InGaSe2, free-standing 2D crystal | PBEsol+D3(BJ) (remark: doubtful: it includes the strain energy of another functional's geometry) | formation energy per atom -0.36 eV atom⁻¹
HfS2, free-standing 2D crystal, bilayer, one layer rotated by 180°, S directly above S | HSE06@PBE | conduction band minimum below the vacuum level 4.90 eV
InGaO2, free-standing 2D crystal | r²SCAN+D3(BJ) | formation energy per atom -1.34 eV atom⁻¹
In2Ga2SSe3 (P3m1) | PBE+D3(BJ) | atomic volume 26.0 Å^3/atom
A-type Y2O3 | DFT (r2SCAN) | me* 0.79 mₑ
ZrTiTa2W2 (Pmna), 2 + 2 superlattice | DFT (r2SCAN) | calculated bandgap energy 0.00 eV
TiS2, free-standing 2D crystal, bilayer, 180° twist, S on top of Ti | SCAN (remark: doubtful) | conduction band minimum below the vacuum level 5.87 eV
CoIrAl2 (P4/mmm) | DFT-LDA (remark: doubtful) | maximum local spin moment 0.096 Bohr magnetons
face-centered cubic Ir | DFT (PBEsol) | density of states within about 0.4 eV of the Fermi energy 0.932 states/eV per atom | ħω_p (directional average) 10.69 eV | product of resistivity and electron mean free path, averaged over directions 3.678 10⁻¹⁶ Ω m²; vs expt.: Ir (Fm-3m): product of resistivity and mean free path 3.8 10⁻¹⁶ Ω m² (film, 295 K, by Fuchs' model, Fuchs-Sondheimer fit of resistivity against thickness)
PtSSe, sheet, two layers, parallel, Se over Se | r²SCAN+rVV10 (remark: doubtful) | conduction band minimum below the vacuum level 5.42 eV
3R-MoSSe | PBE+D3(BJ) | me* 0.58 mₑ
Ni4SiGe3 (Pm) | PET-OMat-S (machine-learned potential) | formation energy per atom -0.33 eV atom⁻¹
ScTaAlAs (Pm) | DFT (PBEsol) | crystal density 7.944 g/cc | average distance from each atom to its closest neighbor 2.602 angstrom | unit-cell edge length a 5.247 angstrom | lattice constant b 3.802 angstrom | lattice parameter c 6.870 angstrom | ∠(a, c) of the conventional cell 90.23 °
MoWN2 (P3m1), 2/2 superlattice | DFT (PBEsol) | density of states within about 0.4 eV of the Fermi energy 0.368 states/eV per atom
Al2LaSbO6 (P4/mmm), 2/2 superlattice | DFT (r2SCAN) | atomic volume 10.6 Å^3/atom
AgAuCuIn (Pmm2), 1 + 1 superlattice | DFT (PBE) | formation energy per atom 0.00 eV atom⁻¹